Calculated properties

Pt₈Al [I4/mmm, No. 139], -2% strain applied along the [001] axis by PBEsol -> volume 14.8 Å³ per atom
C₆H₈N₂ [P2₁/c, No. 14] by SevenNet-0+D3(BJ) (machine-learned potential) -> volume 8.5 Å³ per atom [lab value: volume = 9.54 Å³/atom (183 K, diffraction)]
Bi₂SbS₂ [C2/m, No. 12], (001)-plane biaxial strain: +1.5% by HSE06 -> volume 29.2 Å³ per atom
VFe [Imma, No. 74] by r²SCAN (remark: doubtful) -> volume 12.4 Å³ per atom [lab value: VFe (Pm-3m): volume = 12.32 Å³/atom (diffraction)]
Sc3SbIn2F14 [Imm2] by PBEsol -> volume 15.0 Å³ per atom
scandium orthoniobate (ScNbO₄) [Cmmm, No. 65], +1.6% strain applied along the [100] axis by PBEsol -> volume 11.9 Å³ per atom
Ti₄CoCu₃ [I4mm, No. 107] by r²SCAN -> volume 13.8 Å³ per atom
BaRhSO₆ [P312, No. 149] by optPBE-vdW -> volume 13.7 Å³ per atom
cubic hafnium(IV) oxide by PBEsol -> volume 10.5 Å³ per atom [lab value: volume = 11.15 Å³/atom (diffraction)]
kesterite copper zinc tin sulphide by PBEsol -> volume 19.4 Å³ per atom [lab value: volume = 20.02 Å³/atom (293 K, diffraction)]
InAlPBi [P3m1, No. 156] by PBEsol+D3(BJ) -> volume 26.9 Å³ per atom
A15 triniobium germanide [Pm3̄n, No. 223] by optB88-vdW -> volume 17.2 Å³ per atom [lab value: volume = 17.25 Å³/atom (diffraction)]
Li₂CaPbCl₆ [R3, No. 146], -3% strain applied along the [0001] axis by r²SCAN -> volume 23.5 Å³ per atom
Ga₄SnSb₂Te [Fmm2, No. 42], I4̄2m ordering by r²SCAN -> volume 29.4 Å³ per atom
lanthanum monobismuthide (LaBi) [P4/mmm, No. 123], under 1.5 GPa by TM -> volume 30.5 Å³ per atom
NbMoS₂Se₂ [R3m, No. 160] by rev-vdW-DF2 -> volume 19.6 Å³ per atom
LaTaN₂O [Fmmm, No. 69], (001)-plane biaxial strain: -0.75% by r²SCAN -> volume 13.0 Å³ per atom
In₂Al₅As₆Sb [R3m, No. 160] by PBEsol -> volume 25.1 Å³ per atom
TiNi4Au [F-43m], at 10 GPa by r²SCAN -> volume 11.7 Å³ per atom
TaNb4Ru5 [P2/m], at 5 GPa by PET-OMat-S (machine-learned potential) -> volume 15.8 Å³ per atom
NiZn₂Al [P6₃/mmc, No. 194] by OFR2 -> volume 13.4 Å³ per atom
Mn3Si [Pm-3n], spins alternating (111) planes by PBEsol -> volume 10.7 Å³ per atom [lab value: Mn3Si (Fm-3m): volume = 11.67 Å³/atom (diffraction)]
C₁₈H₁₀Cl₂O₂S₂ [P1̄, No. 2], +1.5% strain applied along the [100] axis by PET-OMAD-S+D3(BJ) (machine-learned potential) -> volume 10.7 Å³ per atom [lab value: unstrained C18H10Cl2O2S2 (P-1): volume = 11.20 Å³/atom (130 K, diffraction)]
TiAlO3 [Pnma] by SevenNet-0 (machine-learned potential) -> volume 9.2 Å³ per atom